DFT results

rhombohedral NbNaO₃ (R3c, #161)
functional: r2SCAN+rVV10
volume: 11.8 Å³ per atom
experiment: volume 11.93 Å³/atom (84 K, diffraction)

triclinic TlSeCl (P1, #1)
functional: r2SCAN+rVV10
volume: 29.0 Å³ per atom

Hf2TaGe2 (P4/mbm)
functional: r²SCAN
volume: 17.8 Å³ per atom

orthorhombic NiYSi₃ (Cmmm, #65)
functional: r2SCAN+rVV10
volume: 16.1 Å³ per atom
experiment: NiYSi3 (Amm2): volume 16.59 Å³/atom (diffraction)